According to DFT-PBEsol, EuAg5 (P6/mmm) has a maximum local spin moment of 6.592 μB.
At the DFT-PBEsol level, orthorhombic GeZnSnO4 (Imma, #74) shows a volume per atom of 12.8 Å3/atom.
According to DFT-PBEsol, Ga substituting for Ge (site 2 of 3) in Ge3Si3N8 (Pm) (1 in 6) has an energy of substitution of 1.21 eV.
According to DFT-PBE, tetragonal ZrHfC2 (P4/mmm, #123) has a density of states within about 0.4 eV of the Fermi energy of 0.154 states/eV per atom.
At the DFT-PBEsol level, Pt4SiGe3 (Pm) shows a density of states within about 0.4 eV of the Fermi energy of 0.264 states/eV per atom.
According to DFT-PBE, carbon replacing phosphorus (CP) (site 2 of 3) in monoclinic Ga4P3N (Cm, #8) (8.33% C) has an a of 13.68 Å, a lattice constant b of 3.665 Å, a c lattice constant of 6.382 Å, a ⟨d⟩ from the doped site to its 4 NNs of 2.033 Å and a volume change per atom of -3.438 %.
According to DFT-PBE, the tetragonal ZrO2 (100) surface (9.1 Å film) has a calculated direct gap Eg,dir of 3.045 eV. Experiment gives ZrO2 (tetragonal, P42/nmc) a smallest direct gap of 5.87 eV (film, nanostructure, 5 nm layers in Al2O3 nanolaminate, Al2O3 absorption subtracted, optical transmission and reflection).
At the PBE+D3(BJ) level, nitrogen replacing sulfur (NS) (next to 3 Nb) in trigonal WNbS2Se2 (P3m1, #156) (1 in 8) shows an energy of substitution of 1.27 eV.
According to WC, the trigonal AlScN2 (11-20) surface (P3m1, #156) (6.7 Å film) has an electron affinity (EA) of 1.79 eV.
According to PET-OMAD-S (machine-learned potential), α′-Ag3In (Pm-3m) has a formation enthalpy of -0.05 eV atom⁻¹.
At the optB88-vdW level, hexagonal ZrHfN2 (P-6m2, #187) shows a density of states within about 0.2 eV of the Fermi energy of 0.256 states/eV per atom.
According to DFT-r2SCAN, a neutral lanthanum vacancy (VLa) in tetragonal FeLaSi (P4/nmm, #129) (24-atom cell, from the pure elements) has a ΔEf of 3.07 eV.
At the DFT-PBE level, tetragonal Ca2RbCs4As3 (I4/mmm, #139) shows a bulk modulus K of 17 GPa.
According to DFT-PBE, wurtzite AlAs (P63mc) has a volume per atom of 23.6 Å3/atom. Experimentally, AlAs (F-43m) has a volume of 22.67 Å³/atom (diffraction).
According to DFT-PBEsol, the orthorhombic Al6NiCoRu4 (010) surface (Cmmm, #65) (18.5 Å film) has a calculated energy gap of 0.00 eV.
According to DFT-PBEsol, monoclinic Mo2AsP3 (Cm, #8) has a formation enthalpy of -0.51 eV atom⁻¹.
At the DFT-PBEsol level, a neutral sulfur vacancy (VS) in tetragonal HfSiS (P4/nmm, #129) (under -1% of biaxial strain in the (001) plane, 24-atom cell) shows a calculated E_LUMO − E_HOMO of 0.000 eV.
According to DFT-PBE, monoclinic TiHfO4 (C2/m, #12) has a formation enthalpy of -3.22 eV atom⁻¹. Experimentally, TiHfO4 (orthorhombic alpha-PbO2 type, disordered, Pbcn) has a formation enthalpy of -2034 kJ/mol (powder, 298 K, oxide-melt solution calorimetry with tabulated oxide enthalpies).
According to DFT-PBEsol, Na5InSe4 (P21/m) has a directional harmonic mean hole mass ⟨1/mh*⟩⁻¹ of 0.462 m0.
At the PET-MAD-S 1.6 (machine-learned potential) level, trigonal Sc2YN3 (P-3m1, #164) shows a formation enthalpy of -2.10 eV atom⁻¹.
At the DFT-PBEsol level, the ilmenite-type NbLiO3 (0001) surface (R-3, #148) (18.9 Å film) shows a mean distance to the closest neighbouring atom of 1.926 Å, a slab thickness between the outermost nuclei of 17.18 Å and a minimum nearest-neighbour distance of 1.882 Å.
According to HSE06@PBE, the orthorhombic AlGaInAs3 (100) surface (Imm2, #44) (6.2 Å film) has a calculated direct gap Eg,dir of 1.331 eV.
According to SCAN, a neutral P interstitial in In8PSb7 (P1) (32-atom cell, from the pure elements) (remark: doubtful: it includes the strain energy of another functional's geometry) has a ΔEf of 2.02 eV.
According to MACE-MPA-0+D3(BJ) (machine-learned potential), trigonal TiHfSi2C4 (P3m1, #156) (remark: doubtful: the cell is unstable against strain in DFT) has a c11 of 250.3 GPa, a c12 of 162.6 GPa, a c13 of 111.5 GPa, a c33 of 249.8 GPa and a c44 of -90.33 GPa.